A Hᵢ center in Fe₇Sn (No. 229) was studied in r²SCAN, where its total magnetic moment of the cell with one extra H atom relative to the pristine cell equals 0.38 μB and its drop in the cell's total magnetization with one H atom added equals -0.38 μB.

Tl3In2AlSe6 (I4/mcm) was studied in r²SCAN+rVV10, where its ρ equals 6.82 g/cm³, its energy above the convex hull of competing phases equals 5 meV atom⁻¹ and its E_coh equals 3.42 eV/atom.

Within r²SCAN+rVV10, beta-PbO is found to have a donor level depth EC − ED (hydrogenic model) of 5.7 meV, an aB* of a hydrogen-like donor of 40.2 Å and a static dielectric constant for point-charge screening of 35.0.

Co₄B₆O₁₃ (No. 217) (ion: O, by: vacancy, directions: 1) was studied in a search for hops corrected in HSE06 (with a learned potential, which alone relaxed some or all structures) (remark: here with no correction for the supercell's size), where its O vacancy migration barrier along the lowest-energy path (HSE06) equals 0.84 eV.

cubic double perovskite Sr₂FeMoO₆ was studied in r²SCAN, where its largest atomic magnetic moment equals 3.74 μB, its saturation magnetization equals 0.38 T, its absolute DOS spin polarization at EF equals 100 % and its energetic preference for ferromagnetism over the lowest-lying alternative ordering equals 17 meV per magnetic atom. Experiment gives Sr2FeMoO6 (orthorhombic) a saturation magnetisation of 0.25 T.

TlInS₂ (No. 19) was studied in r²SCAN+rVV10, where its volume equals 27.1 Å3/atom. In experiments on TlInS2 (P63/mmc), the volume is 23.63 Å³/atom (diffraction).

Within r²SCAN, Ac₃Pd₁₂ThS₁₆ (No. 202) is found to have a formation energy of -1.12 eV/atom.

CuBSe2 (P21/c) was studied in HSE06+D3, where its formation energy equals -0.08 eV/atom.